Computed values

WMoO6 (space group P21/m), P21/m order with 33% unlike pairs; revTPSS; computed electronic band gap: 1.28 eV
2H-plumbous iodide (space group P-3m1), (0001) plane strained biaxially by -0.75%; DFT-LDA; mean atomic volume: 38.8 Å³ per atom; vs experiment: unstrained PbI2 (P-3m1): volume 41.79 Å³/atom (diffraction)